With vdW-DF-cx, we obtain for Ru3TaTi2 (P4/mmm, #123) (remark: doubtful) a N(E) within ~0.2 eV of EF of 0.548 states/eV per atom.

Calculations on LaPS4 (I-4, #82) with GGA-PBEsol yield a hole effective mass (harmonic mean over directions) of 0.836 mₑ.

With r2SCAN meta-GGA, we obtain for AlSb (F-43m) a cell volume per atom of 29.6 Å³/atom. In experiments on it, the volume is 28.86 Å³/atom (diffraction).

Calculations on BeSe3Zn2 (I-4m2, #119) with HSE06@PBE yield a calculated minimum direct band gap of 3.058 eV.

With PW91+SOC, we obtain for tetragonal O3PbTi (remark: doubtful: it relaxed to a cell whose proportions differ from the given one's by over 8%) a cell volume per atom of 14.0 Å³/atom. In experiments on it, the volume is 12.62 Å³/atom (298 K, diffraction).

Calculations on CGe3 (P-4m2, #115) with revPBE yield a cell volume per atom of 18.3 Å³/atom.

With GGA-PBEsol, we obtain for zinc-blende CdTe (F-43m, #216) (+3% uniaxial strain along [001], other dimensions held) a calculated minimum direct band gap of 0.502 eV. Experimentally, unstrained CdTe (F-43m) has a band gap of 1.45 eV (298 K).

Calculations on VW (Pm-3m) with GGA-PBEsol yield a vL (polycrystal) of 5.108 km s⁻¹, an isotropic aggregate VS of 2.258 km s⁻¹ and a Debye temperature derived from elastic moduli of 313.5 K.

Calculations on Mg3ZnO4 (Pm-3m) (-3% biaxial strain in the (001) plane) with GW (G₀W₀@PBE) yield a calculated minimum direct band gap of 5.813 eV.

With DFT-LDA, we obtain for YGaN2 (P3m1) (-0.75% biaxial strain in the (11-20) plane) (remark: doubtful) a hole effective mass (harmonic mean over directions) of 1.789 mₑ.

With GGA-PBEsol, we obtain for CoO2Pt (R-3m, #166) (+4.5% biaxial strain in the (0001) plane, other dimensions held) a N(E) within ~0.2 eV of EF of 0.169 states/eV per atom, an intraband plasma frequency ωp (isotropic average) of 4.253 eV, a Drude plasma frequency for light polarized in the basal plane of 5.208 eV, a bulk resistivity × MFP, basal plane of 15.50 10⁻¹⁶ Ω m², a strain energy of 61.59 meV atom⁻¹ and a mean in-plane stress σ∥ (positive = tensile) of 19.44 GPa.

Calculations on beta′-CuZn with revPBE yield a cell volume per atom of 13.4 Å³/atom. In the lab, it shows a volume of 12.77 Å³/atom (diffraction).

With GGA-PBEsol, we obtain for zinc-blende InP a bulk modulus of 67 GPa. In experiments on InP (F-43m), the bulk modulus is 71 GPa (from measured elastic constants).

Calculations on Ir2Y (Fd-3m, #227) (on the lattice of YAl2) with r2SCAN meta-GGA yield a N(E) within ~0.2 eV of EF of 0.664 states/eV per atom, an intraband plasma frequency ωp (isotropic average) of 2.531 eV and a (ρλ)_avg over directions of 24.08 10⁻¹⁶ Ω m².

With GGA-PBEsol, we obtain for wurtzite BP (P63mc) (at 1.5 GPa) a cell volume per atom of 11.5 Å³/atom. As measured, BP (F-43m) at ambient pressure has a volume of 11.68 Å³/atom (diffraction).

Calculations on hexagonal SZn (at 16 GPa) with PET-MAD-S 1.6+D3(BJ) (machine-learned potential) yield a cell volume per atom of 16.6 Å³/atom. In the lab, SZn (P63mc) at ambient pressure shows a volume of 19.81 Å³/atom (diffraction).